RbPuP2S7 (P21/c): calculated and measured properties

Volume
- lab: 24.93 Å³/atom (diffraction)
- calculated, DFT (r2SCAN): 25.73 Å³/atom